At the HSE03 level, Mg3Zn5O8 [P3m1] (P3m1 order with 25% unlike pairs) shows a calculated band-gap energy of 2.78 eV.
According to PBE, rock-salt MnS (at 3 GPa) (remark: not the ground state) has a calculated band-gap energy of 0.00 eV.
According to PBE, Sr4Hf3O10 [I4/mmm] (on the lattice of Sr4Ti3O10) has a calculated band-gap energy of 3.86 eV.
At the HSE06 level, WMoS2Se2 [P3m1] (-1.5% biaxial strain in the (0001) plane) shows a calculated band-gap energy of 1.23 eV. Experimentally, WMoS2Se2 (alloy, P63/mmc) has an optical gap of 1.74 eV (nanostructure, UV-Vis absorbance).
At the rev-vdW-DF2 level, SrSnS3 [R3m] (on the lattice of SrGeS3) shows a calculated band-gap energy of 0.49 eV.
According to PBE0, antiferrodistortive SrTiO3 has a calculated band-gap energy of 4.07 eV. Experiment gives it a band gap of 3.26 eV (perovskite, single crystal, 3 K, optical absorption).
According to PBEsol, Ga2GeSiO7 [Cm] (on the lattice of In2GeSiO7) has a calculated band-gap energy of 1.24 eV.
According to LDA, Ge2STe [Pm] (+4.5% shear strain between [001] and [010]) has a calculated band-gap energy of 0.00 eV.
At the LDA level, NbMo3S8 [Imm2] (+2.4% biaxial strain in the (010) plane) shows a calculated band-gap energy of 0.00 eV.
At the HSE06@PBE level, SnGeSi2O8 [C2] (+2.4% biaxial strain in the (100) plane, other dimensions held) shows a calculated band-gap energy of 5.14 eV.
According to HSE06@PBE, AlLuO3 [C2/m] has a calculated band-gap energy of 4.72 eV.
At the LDA level, Zn6InBi [R-3m] shows a calculated band-gap energy of 0.00 eV.